Computed values

When monoclinic O5PSb [#15] is calculated with r2SCAN, the net spin moment is 0.00 μB/atom. When monoclinic Si4Y2Zr3(100) [#14] is calculated with r2SCAN, the WF is 4.53 eV. We ran r2SCAN on monoclinic Ba3F16Mg4Sr(201) [#8] and found that its surface formation energy is 0.67 J/m^2. Experiment gives PtS2 (P-3m1) a volume of 18.26 Å³/atom (diffraction). When PtS2 [P-3m1] is calculated with HSE06+D3, the V/N is 17.1 Å³ per atom. When a (110)-oriented surface of orthorhombic lithium chromate (Li2CrO4) [#31] (no spin) is calculated with r2SCAN, the surface formation energy is 0.30 J/m^2. We ran r²SCAN+rVV10 on monoclinic AsGe2Hg2P3 [#5] and found that its modulus of elasticity in shear is 38 GPa and its tensile modulus is 97 GPa. When monoclinic BiHgNa3(10-1) [#11] is calculated with r²SCAN+rVV10, the surface formation energy is 0.41 J/m^2. When Zr4Rh2N [Fd-3m] is calculated with r²SCAN, from the Fermi surface, the mean free-carrier plasma frequency ωpl is 1.95 eV. We ran r²SCAN+rVV10 on orthorhombic BaMgP2Sr [#36] and found that its bulk modulus B0 is 45 GPa. When trigonal Co3Ga2Ta(10-10) [#164] is calculated with r2SCAN, the surface formation energy is 2.31 J/m^2. We ran HSE06 on tetragonal BrCaCl2Rb [#99] and found that its calculated lowest direct bandgap is 6.19 eV and its calculated SOC-corrected band gap is 5.84 eV. We ran isotropic Eliashberg theory in PBEsol on orthorhombic La3OsSi2 [#62] and found that its superconducting critical temperature Tc from the isotropic Eliashberg equations is 7.6 K.